Crystal, Space group, System, Theory, Remark, Result, lab value
Ag2CrS2F, P-3m1, spins tetrahedral, HSE06, -, largest spin moment on one atom 2.976 μB; energy relative to the parallel start 35.35 meV per Cr atom, -
RuGe, C2/m, +2% uniaxial deformation along [001], PBEsol, -, density of states within about 0.2 eV of the Fermi level 0.786 states/eV per atom, -
Li2Ta2SeTe3, P3m1, at 4 GPa, CHGNet 0.3.0 (machine-learned potential), -, volume 20.2 Å³ per atom, -
Y2Pt2O5, P42/m, -, r2SCAN, -, volume 12.6 Å³ per atom, -
Fe7Pt, I4/mmm, -, r2SCAN, -, bulk modulus 194 GPa, -
ordered ZrAs0.25P0.75, Pm-3m, -, PBEsol, without LO-TO splitting, top optical phonon 327 cm⁻¹, -
SnSeO5, C2/c, -, PBEsol, doubtful, hole mass (harmonic mean over directions) 2.800 m_e, -
UAsSb, P4/nmm, -, r2SCAN, -, volume 24.9 Å³ per atom, volume = 24.32 Å³/atom (diffraction)
CrAg3S4, P-43m, -, TASK, -, theoretical band gap 0.00 eV, -
Cr2Te2BrI, Pmm2, spins alternating (110) planes, r²SCAN+rVV10, -, volume 28.3 Å³ per atom, -
CuGa2SiO6, P-6m2, -, r²SCAN+D3(BJ), -, density 5.227 g/cm³; mean distance to the nearest neighbour 1.798 Å; lattice constant a 3.088 Å; lattice constant c 12.59 Å; mean distance from the Cu site to its 3 nearest neighbours 1.783 Å, -
SiAs2O7, P63/m, -, HSE06+BSE, -, binding energy of the lowest direct exciton 0.889 eV; energy of the lowest bright exciton 4.562 eV; refractive index at 589 nm with excitons 1.808, -